Calculated properties

1. TaNb2P3 [I4/mmm, no. 139]: SevenNet-l3i5 (machine-learned potential) (remark: doubtful: it relaxed to a cell whose proportions differ from the given one's by over 8%) K0 139 GPa
2. K3TaO8 [I-42m, no. 121], (001) biaxial strain, ε = +1.5%: r²SCAN wavenumber of the lowest-lying optical phonon at the Brillouin zone centre (negative if imaginary) 42.33 cm⁻¹, average high-frequency dielectric constant 2.580, zero-frequency electronic refractive index (directional average) 1.606, optical birefringence (extraordinary minus ordinary) 0.018
3. Hf2Si4C3Ge3 [P3m1, no. 156]: LAK (remark: doubtful: it includes the strain energy of another functional's geometry) E_f 0.28 eV/atom
4. ZrTi3Si2Ge2 [Pm, no. 6], (010) biaxial strain, ε = -0.8%: GGA-PBE cell volume per atom 16.2 Å^3/atom
5. ZnIn2SnO6 [P-6m2, no. 187], P = 10 GPa: r²SCAN lattice parameter along the a axis 3.476 angstrom, c lattice constant 11.54 angstrom, ρ 7.009 g/cm³, mean nearest-neighbour distance 2.005 angstrom, shortest Zn–neighbor distance in the first coordination shell 2.007 angstrom, longest center-to-vertex distance in the Zn coordination polyhedron 2.008 angstrom
6. Rb4TiSe4 [P-43m]: LDA (remark: without LO-TO splitting) top zone-centre optical mode 341 cm⁻¹
7. HfCl4 [P2/c, no. 13], -2% uniaxial strain parallel to [001]: optB88-vdW electron effective mass 2.49 m_0
8. Sr3CoIrO6 [R-3c, no. 167]: GGA-PBE density of states N(E) averaged over approximately EF ± 0.4 eV 0.471 states/eV per atom, spin polarization ratio near the Fermi energy -58.87 %, maximum site-projected spin moment 2.616 μ_B [lab value: ordered moment = 3.6 μB (for Co, 4 K, neutron powder diffraction)]
9. BaSrTi2O6 [Fm-3m, no. 225]: r²SCAN lattice parameter along the a axis 7.915 angstrom, ρ 5.582 g/cm³, mean nearest-neighbour distance 2.143 angstrom
10. β-NiMn, -1.5% uniaxial strain parallel to [111]: PW91 computed electronic band gap 0.00 eV [lab value: unstrained NiMn (L1_0, P4/mmm): band gap = 0 eV (a metal, no gap)]
11. BePbF4 [Pnma, no. 62], P = 1 GPa: LDA (remark: doubtful) directionally averaged hole effective mass (harmonic mean) 3.235 m_0
12. Sr3VO4 [Pm-3m]: GGA-PBEsol (remark: doubtful) maximum site-projected spin moment 2.376 μ_B
13. LuScTa2O8 [P2, no. 3], +2.25% uniaxial strain parallel to [001]: GGA-PBE elastic strain energy 3.742 meV per atom, uniaxial stress σ (positive in tension) 4.529 GPa
14. ilmenite NaSbO3 [R-3]: PBE0@PBE computed electronic band gap 4.96 eV [lab value: band gap = 3.6 eV (ilmenite)]
15. ScInN2 [C2/m], +1.6% biaxial strain in the (001) plane: GGA-PBE computed Eg^dir 1.292 eV
16. YAlO3 [R32, no. 155]: GGA-PBE c33 225.1 GPa, c44 69.02 GPa, polycrystalline Poisson's ratio ν (Hill average) 0.312, longitudinal sound velocity vl (polycrystalline) 7.593 km/s, shear sound speed (polycrystalline) 3.972 km/s, Debye temperature (elastic) 583.8 K [lab value: YAlO3 (perovskite structure, Pnma): longitudinal speed of sound = 8.12 km/s (polycrystal), transverse speed of sound = 4.57 km/s (polycrystal)]
17. ordered WSe1.25Te0.75 [P3m1, no. 156]: PBE+D3(BJ) electron effective mass 0.45 m_0
18. Nb2O5 [Pbam, no. 55]: HSEsol computed Eg^dir 3.993 eV [lab value: Nb2O5 (orthorhombic T-phase, Pbam): band gap = 3.42 eV (powder, UV-vis spectroscopy)]
19. Cu2ZnSnS4 [I-4, no. 82], under uniaxial strain of -2.25% in the [001] direction, other dimensions fixed: SevenNet-0 (machine-learned potential) elastic strain energy 2.779 meV per atom, uniaxial stress σ (positive in tension) -1.955 GPa
20. Rb2CaH4 [I4/mmm], -3% biaxial strain in the (110) plane: rVV10 cell volume per atom 19.7 Å^3/atom [lab value: unstrained Rb2CaH4 (I4/mmm): volume = 21.57 Å³/atom (diffraction)]
21. ScGaAl2Sb4 [Cm, no. 8]: GGA-PBE E_f -0.19 eV/atom
22. AgLiTaNbO6 [R3, no. 146], keeping the NaLiTaNbO6 lattice: GGA-PBEsol mean nearest-neighbour distance 1.979 angstrom, mean distance between the silver site and the 6 closest atoms 2.398 angstrom
23. MoAg [Pm-3m]: PW91 (remark: doubtful) mean Fermi speed 3.945 10⁵ m/s
24. Co6B2Pb5 [P-62m]: GGA-PBE cell volume per atom 15.8 Å^3/atom